formula; symmetry; case; experiment; method; remark; maximum zone-center phonon frequency (no LO-TO splitting) [cm^-1]
SrHOI; C2/m, #12; -; -; GGA-PBEsol; without LO-TO splitting; 3631
Ag2PbSiO4; I-4, #82; -; -; MACE-MPA-0 (machine-learned potential); without LO-TO splitting; 777
C10H20N6NiO8S2; P-1, #2; at 2 GPa; -; MACE-MPA-0+D3(BJ) (machine-learned potential); without LO-TO splitting; 3286
GaAl2P3; P3m1, #156; +1.6% uniaxial strain along [0001], other dimensions held; -; r²SCAN; without LO-TO splitting; 440
MgMn2SSe2; Imm2, #44; -; -; MACE-MPA-0 (machine-learned potential); "not the ground state; without LO-TO splitting"; 296
PdNi12Ag3; P4/mmm, #123; -; -; EAM (force field); without LO-TO splitting; 263
Zn2AlNS2; Cmc2_1, #36; -; -; GGA-PBEsol; without LO-TO splitting; 756
NiO (nickel oxide); Fm-3m, #225; +1.6% biaxial strain in the (001) plane; NiO (Fm-3m): highest zone-centre phonon = 399 cm⁻¹ (at room temperature, by infrared reflectivity, on a single crystal); r²SCAN; "not the ground state; without LO-TO splitting"; 322